Within WC, LaZn3C2 (P6/mmm) (remark: doubtful) is found to have a D(E) averaged from about 0.2 eV below to about 0.2 eV above E_F of 0.354 states/eV per atom.

Within GGA-PBE, MnZnOTe (P3m1) (+2% biaxial strain in the (0001) plane, other dimensions held) is found to have a D(E) averaged from about 0.2 eV below to about 0.2 eV above E_F of 0.057 states/eV per atom, a near-E_F spin polarization of 65.24 %, a largest local spin magnetic moment μ_spin of 4.452 Bohr magnetons, an energy relative to the unstrained structure of 6.009 meV per atom and an average in-plane stress (tensile positive) of 2.385 GPa.

intermetallic Fe4CoPt5 (P4/mmm) was studied in GGA-PBEsol, where its D(E) averaged from about 0.2 eV below to about 0.2 eV above E_F equals 0.744 states/eV per atom, its near-E_F spin polarization equals -42.42 % and its largest local spin magnetic moment μ_spin equals 2.878 Bohr magnetons.

Within PBE+rVV10L, the rhenium boride Re3B (Cmcm) (at 4 GPa) is found to have a D(E) averaged from about 0.2 eV below to about 0.2 eV above E_F of 0.564 states/eV per atom.

intermetallic Ti2TaNbRu4 (P4/mmm) ((001) in-plane biaxial strain of +2.4%, no out-of-plane cell relaxation) was studied in GGA-PBE, where its D(E) averaged from about 0.2 eV below to about 0.2 eV above E_F equals 0.836 states/eV per atom and its average in-plane stress (tensile positive) equals 10.99 GPa.

AuCu3-type Sn3Y (uniaxial strain ε = -3.6% along [111]) was studied in GGA-PBE (remark: doubtful), where its D(E) averaged from about 0.2 eV below to about 0.2 eV above E_F equals 0.505 states/eV per atom.

the platinum nickel germanide PtNiGe2 (Pmc2_1) ((001) in-plane biaxial strain of +3.6%, no out-of-plane cell relaxation) was studied in GGA-PBEsol, where its D(E) averaged from about 0.2 eV below to about 0.2 eV above E_F equals 0.340 states/eV per atom and its average in-plane stress (tensile positive) equals 8.959 GPa.

Within GGA-PBE, Ag2CuIn3Sn2 (Pm) (+1.5% shear strain between [010] and [100]) is found to have a D(E) averaged from about 0.2 eV below to about 0.2 eV above E_F of 0.377 states/eV per atom, an energy relative to the unstrained structure of 0.065 meV per atom and a tangential stress of 0.086 GPa.

Within r²SCAN, Fe2SbTe (P-6m2) (+1.6% uniaxial strain along [0001], other dimensions held) is found to have a D(E) averaged from about 0.2 eV below to about 0.2 eV above E_F of 0.927 states/eV per atom, a mean Fermi velocity ⟨v_F⟩ of 2.641 10⁵ m/s, a near-E_F spin polarization of -43.61 % and a largest local spin magnetic moment μ_spin of 2.099 Bohr magnetons.

Within GGA-PBEsol, InGa2AsSb2 (P3m1) (+1.5% shear strain between [0001] and [1-100]) is found to have a D(E) averaged from about 0.2 eV below to about 0.2 eV above E_F of 0.075 states/eV per atom, an energy relative to the unstrained structure of 0.504 meV per atom and a tangential stress of 0.379 GPa.

rock-salt CHf (Fm-3m) was studied in SCAN, where its D(E) averaged from about 0.2 eV below to about 0.2 eV above E_F equals 0.122 states/eV per atom.

Within WC, Zr3VC4 (Pm-3m) (+2% biaxial strain in the (110) plane, other dimensions held) is found to have a D(E) averaged from about 0.2 eV below to about 0.2 eV above E_F of 0.373 states/eV per atom.

SbTeTh (P4/nmm) was studied in r²SCAN, where its D(E) averaged from about 0.2 eV below to about 0.2 eV above E_F equals 0.441 states/eV per atom, its modulus of rigidity (Hill average) equals 35.84 GPa, its E_VRH equals 92.38 GPa, its C11 equals 107.8 GPa, its C12 equals 63.33 GPa and its C13 equals 48.02 GPa.

CeLaCo2Si2 (P4mm) (+1% biaxial strain in the (001) plane) was studied in GGA-PBEsol (remark: doubtful), where its D(E) averaged from about 0.2 eV below to about 0.2 eV above E_F equals 1.269 states/eV per atom and its near-E_F spin polarization equals 71.00 %.

Within GGA-PBEsol, the hafnium tungsten nitride HfWN2 (P-6m2) is found to have a D(E) averaged from about 0.2 eV below to about 0.2 eV above E_F of 0.318 states/eV per atom and a mean Fermi velocity ⟨v_F⟩ of 2.740 10⁵ m/s.

Within LAK, AlB2-type B2Ta (P6/mmm) (biaxially strained by +1.5% in the (0001) plane) is found to have a D(E) averaged from about 0.2 eV below to about 0.2 eV above E_F of 0.336 states/eV per atom, a mean Fermi velocity ⟨v_F⟩ of 8.724 10⁵ m/s, an energy relative to the unstrained structure of 7.400 meV per atom and an average in-plane stress (tensile positive) of 8.088 GPa.

Co2Cu3Al2 (R3m) (+1% biaxial strain in the (0001) plane, other dimensions held) was studied in GGA-PBEsol, where its D(E) averaged from about 0.2 eV below to about 0.2 eV above E_F equals 0.764 states/eV per atom, its near-E_F spin polarization equals -49.77 %, its largest local spin magnetic moment μ_spin equals 1.634 Bohr magnetons, its energy relative to the unstrained structure equals 2.493 meV per atom and its average in-plane stress (tensile positive) equals 3.418 GPa.

AsGaInSb (P3m1) was studied in GGA-PBEsol, where its D(E) averaged from about 0.2 eV below to about 0.2 eV above E_F equals 0.117 states/eV per atom.

Within DFT-LDA, the tantalum vanadium carbide Ta2VC3 (I4/mmm) (biaxially strained by +1.5% in the (001) plane) is found to have a D(E) averaged from about 0.2 eV below to about 0.2 eV above E_F of 0.437 states/eV per atom, an energy relative to the unstrained structure of 12.13 meV per atom and an average in-plane stress (tensile positive) of 11.86 GPa.

the hafnium tungsten molybdenum nitride Hf2WMoN4 (C2/m) (at 1.5 GPa) was studied in GGA-PBE, where its D(E) averaged from about 0.2 eV below to about 0.2 eV above E_F equals 0.250 states/eV per atom.

GeNa2O4Sn (P-6m2) was studied in GGA-PBE, where its D(E) averaged from about 0.2 eV below to about 0.2 eV above E_F equals 0.035 states/eV per atom.

intermetallic Ag2AuAl (P3m1) (at 2.5 GPa) was studied in DFT-LDA, where its D(E) averaged from about 0.2 eV below to about 0.2 eV above E_F equals 0.199 states/eV per atom and its mean Fermi velocity ⟨v_F⟩ equals 10.66 10⁵ m/s.

SbSe4V (P-6m2) (biaxially strained by -2% in the (0001) plane) was studied in DFT-LDA, where its D(E) averaged from about 0.2 eV below to about 0.2 eV above E_F equals 0.474 states/eV per atom, its near-E_F spin polarization equals -24.96 % and its largest local spin magnetic moment μ_spin equals 1.071 Bohr magnetons.

V3B4 (Immm) (-1% biaxial strain in the (010) plane) was studied in GGA-PBEsol, where its D(E) averaged from about 0.2 eV below to about 0.2 eV above E_F equals 0.402 states/eV per atom, its energy relative to the unstrained structure equals 3.718 meV per atom and its average in-plane stress (tensile positive) equals -7.081 GPa.

the tungsten molybdenum nitride W2MoN3 (Amm2) (biaxially strained by +3% in the (010) plane) was studied in GGA-PBE, where its D(E) averaged from about 0.2 eV below to about 0.2 eV above E_F equals 0.590 states/eV per atom and its average in-plane stress (tensile positive) equals 20.00 GPa.

Within GGA-PBE, the hafnium niobium titanium carbide HfNb2TiC4 (C2/m) (biaxially strained by +2.4% in the (001) plane) is found to have a D(E) averaged from about 0.2 eV below to about 0.2 eV above E_F of 0.334 states/eV per atom, an energy relative to the unstrained structure of 23.48 meV per atom and an average in-plane stress (tensile positive) of 13.06 GPa.

Within LDA (VWN), intermetallic Mn6IrPd (P-6m2) (uniaxial strain ε = -1.6% along [0001]) is found to have a D(E) averaged from about 0.2 eV below to about 0.2 eV above E_F of 0.729 states/eV per atom.

intermetallic RuCo5 (C2/m) was studied in GGA-PBEsol, where its D(E) averaged from about 0.2 eV below to about 0.2 eV above E_F equals 1.508 states/eV per atom, its near-E_F spin polarization equals -27.13 % and its largest local spin magnetic moment μ_spin equals 1.635 Bohr magnetons.

Within PW91, beta-W-type InNb3 is found to have a D(E) averaged from about 0.2 eV below to about 0.2 eV above E_F of 1.544 states/eV per atom.

Within rVV10, ε-NTa (P-62m) (biaxially strained by +1.5% in the (0001) plane) is found to have a D(E) averaged from about 0.2 eV below to about 0.2 eV above E_F of 0.094 states/eV per atom.

the cadmium rhodium germanide CdRhGe3 (I4mm) was studied in GGA-PBE, where its D(E) averaged from about 0.2 eV below to about 0.2 eV above E_F equals 0.347 states/eV per atom.

In experiments on Ta (Im-3m), the plasma energy is 7.2 eV (295 K, Drude fit). Within GGA-PBEsol, bcc Ta is found to have a D(E) averaged from about 0.2 eV below to about 0.2 eV above E_F of 1.354 states/eV per atom, a mean Fermi velocity ⟨v_F⟩ of 5.890 10⁵ m/s, a direction-averaged Drude plasma frequency of 8.748 eV and a direction-averaged resistivity scaling figure of merit (ρ_0λ) of 4.274 10⁻¹⁶ Ω m².